Simulation summary

- C-type La2O3: r²SCAN+rVV10 volume 18 Å^3/atom; vs measured: volume 18.62 Å³/atom (diffraction)
- SrAs2O6 (P-31m): HSE volume 12 Å^3/atom
- Pr2CuAg (P4/mmm): r²SCAN volume 25 Å^3/atom
- zircon-type VNdO4: r²SCAN volume 15 Å^3/atom; vs measured: volume 14.39 Å³/atom (diffraction)
- tetragonal Ni8V (I4/mmm, no. 139): GGA-PBEsol volume 10 Å^3/atom
- tetragonal Zn7Ba8LiAs8F8 (I-4m2, no. 119): r²SCANh volume 21 Å^3/atom
- cubic TlCa3N (Pm-3m, no. 221): r²SCAN+rVV10 volume 23 Å^3/atom
- monoclinic Bi2AuPdBa (P21/m, no. 11): r²SCAN+rVV10 volume 27 Å^3/atom
- orthorhombic Sc4S3 (Cmmm, no. 65): r²SCAN volume 19 Å^3/atom
- monoclinic Sn3MgBa3 (C2/m, no. 12): r²SCAN+rVV10 volume 36 Å^3/atom
- monoclinic Zr5YN4 (C2/m, no. 12): r²SCANh volume 15 Å^3/atom
- Nd5AgTe4 (I4/m): r²SCAN volume 32 Å^3/atom
- monoclinic Mg2Si2Sb3P (C2, no. 5): HSE volume 27 Å^3/atom
- AgTi8O12(SO4)7 (P1): r²SCAN volume 13 Å^3/atom
- tetragonal Ga5Mn2 (P4/mbm, no. 127): r²SCAN volume 15 Å^3/atom; vs measured: volume 15.19 Å³/atom (293 K, diffraction)
- monoclinic W2K2O7 (P21/c, no. 14): r²SCAN volume 15 Å^3/atom; vs measured: volume 14.36 Å³/atom (diffraction)
- orthorhombic Cr2VB4 (Immm, no. 71): r²SCAN volume 8 Å^3/atom
- orthorhombic SnCdAsP (I212121, no. 24): HSE06+D3 volume 26 Å^3/atom
- tetragonal SnGaMn (P4/nmm, no. 129): r²SCAN volume 19 Å^3/atom
- NaSrAu2In2 (Pmn21): r²SCAN volume 25 Å^3/atom
- orthorhombic CuTi4O2 (Cmcm, no. 63): r²SCAN volume 12 Å^3/atom
- tetragonal WBaO4: HSE volume 17 Å^3/atom
- orthorhombic GeRu3O8 (Immm, no. 71): GGA-PBEsol volume 10 Å^3/atom
- monoclinic AlZn2O2N (Cc, no. 9): r²SCAN volume 11 Å^3/atom
- rhombohedral BS (R3m, no. 160): optB86b-vdW volume 14 Å^3/atom
- orthorhombic Al6Co5 (Immm, no. 71): r²SCAN volume 12 Å^3/atom
- orthorhombic Al4Au3Zr2 (Cmce, no. 64): r²SCAN volume 18 Å^3/atom
- Fe3Co (P4/mmm): r²SCAN volume 11 Å^3/atom
- rhombohedral AlSiS (R-3m, no. 166): r²SCAN+rVV10 volume 21 Å^3/atom
- cubic Zr3CaN4 (Pm-3m, no. 221): r²SCAN volume 12 Å^3/atom
- orthorhombic Ag2S3 (Fdd2, no. 43): r²SCAN+rVV10 volume 22 Å^3/atom
- tetragonal Zr2Ge (I4/mcm, no. 140): r²SCAN volume 20 Å^3/atom